{"compound": "HgZn4Se2Te3", "space_group": "R3m", "system": "+2.4% uniaxial strain along [11-20]", "method": "Hartree-Fock", "volume per atom [Å³/atom]": 30.8}
{"compound": "Ca2ZnTe2S", "space_group": "Immm", "method": "r2SCAN", "volume per atom [Å³/atom]": 27.2}
{"compound": "LaNiGa", "space_group": "P4/nmm", "method": "PBEsol", "volume per atom [Å³/atom]": 19.1, "lab value": "LaNiGa (P21/c): volume = 20.64 Å³/atom (diffraction)"}
{"compound": "MnAg2AuS4", "space_group": "I-42m", "system": "-0.5% biaxial strain in the (001) plane", "method": "MACE-MPA-0 (machine-learned potential)", "volume per atom [Å³/atom]": 22.2}
{"compound": "ZnHfSiO5", "space_group": "C2/c", "method": "LDA", "volume per atom [Å³/atom]": 12.5}
{"compound": "GaInAsSb", "space_group": "P3m1", "system": "+0.75% biaxial strain in the (11-20) plane", "method": "r2SCAN", "volume per atom [Å³/atom]": 29.0}
{"compound": "Ca2MgNi2", "space_group": "Immm", "method": "r2SCAN", "volume per atom [Å³/atom]": 20.9}
{"compound": "Al3BN4", "space_group": "P-43m", "system": "+1% biaxial strain in the (110) plane", "method": "r2SCAN", "volume per atom [Å³/atom]": 9.4}
{"compound": "MgGa2Si2", "space_group": "I4/mmm", "method": "MACE-MPA-0 (machine-learned potential)", "volume per atom [Å³/atom]": 18.7}
{"compound": "TiPtS2Se2", "space_group": "P-3m1", "system": "at 1.5 GPa", "method": "r2SCAN+D3(BJ)", "volume per atom [Å³/atom]": 19.5}
{"compound": "Ta3AlC2", "space_group": "P63/mmc", "system": "+1% uniaxial strain along [1-100]", "method": "PET-OMAD-S (machine-learned potential)", "volume per atom [Å³/atom]": 13.1, "lab value": "unstrained Ta3AlC2 (P63/mmc): volume = 13.18 Å³/atom (293 K, diffraction)"}
{"compound": "HgF2", "space_group": "Pnma", "system": "+3% uniaxial strain along [100]", "method": "PBEsol", "volume per atom [Å³/atom]": 13.0, "lab value": "unstrained HgF2 (Fm-3m): volume = 14.17 Å³/atom (diffraction)"}
{"compound": "CsKTe", "space_group": "F-43m", "method": "r2SCAN", "volume per atom [Å³/atom]": 53.8}
{"compound": "Ca2ZnNi2", "space_group": "Immm", "method": "LDA", "volume per atom [Å³/atom]": 17.6}
{"compound": "GaAlP2", "space_group": "R3m", "system": "at 3 GPa", "method": "SevenNet-l3i5 (machine-learned potential)", "volume per atom [Å³/atom]": 20.1}
{"compound": "Pb3Sb2S4Te2", "space_group": "R-3m", "method": "optB88-vdW", "volume per atom [Å³/atom]": 28.5}
{"compound": "D03 Fe3Ga", "system": "at 4 GPa", "method": "HSE06", "volume per atom [Å³/atom]": 12.5, "lab value": "Fe3Ga (Pm-3m) at ambient pressure: volume = 12.67 Å³/atom (diffraction)"}
{"compound": "YHfNO2", "space_group": "I212121", "method": "r2SCAN", "volume per atom [Å³/atom]": 13.0}
{"compound": "NaGaSiO4", "space_group": "I-4", "method": "LDA", "volume per atom [Å³/atom]": 12.8}
{"compound": "ZnO", "space_group": "P63mc", "system": "+1% biaxial strain in the (11-20) plane", "method": "r2SCAN+D4", "volume per atom [Å³/atom]": 11.8}
{"compound": "Ge5Si2C", "space_group": "Cmm2", "system": "at 8 GPa", "method": "HSE06", "volume per atom [Å³/atom]": 17.5}
{"compound": "SnGe5", "space_group": "P3m1", "system": "at 1.5 GPa", "method": "SevenNet-l3i5 (machine-learned potential)", "volume per atom [Å³/atom]": 24.9}
{"compound": "ZnBiTe", "space_group": "Pmn21", "method": "SevenNet-0 (machine-learned potential)", "remark": "doubtful: it relaxed to a cell whose proportions differ from the given one's by over 8%", "volume per atom [Å³/atom]": 28.9}
{"compound": "Cs2BiOF5", "space_group": "I4mm", "method": "PBEsol", "volume per atom [Å³/atom]": 22.5}
{"compound": "ZrMo3S6Te2", "space_group": "P3m1", "method": "HSE06+D3(BJ)", "volume per atom [Å³/atom]": 19.1}
{"compound": "Cu3PS4", "space_group": "P-43m", "method": "HSE06", "volume per atom [Å³/atom]": 17.6, "lab value": "Cu3PS4 (Pmn21): volume = 17.52 Å³/atom (diffraction)"}
{"compound": "LaPtGe3", "space_group": "I4mm", "method": "r2SCAN+SOC", "volume per atom [Å³/atom]": 20.3}
{"compound": "Ba2AgPO6", "space_group": "I4/m", "method": "r2SCAN", "volume per atom [Å³/atom]": 13.0}
{"compound": "Ti2SiGe3", "space_group": "P3m1", "method": "optB88-vdW", "volume per atom [Å³/atom]": 24.3}
{"compound": "YLuV2Se8", "space_group": "I-4", "system": "-0.75% biaxial strain in the (001) plane", "method": "PBEsol", "volume per atom [Å³/atom]": 23.7}
{"compound": "LaTaO4", "space_group": "P2/c", "method": "PET-MAD-S 1.6 (machine-learned potential)", "volume per atom [Å³/atom]": 13.7, "lab value": "LaTaO4 (Cmc21): volume = 13.63 Å³/atom (diffraction)"}
{"compound": "WRh", "space_group": "Pmma", "method": "PBEsol", "volume per atom [Å³/atom]": 14.4}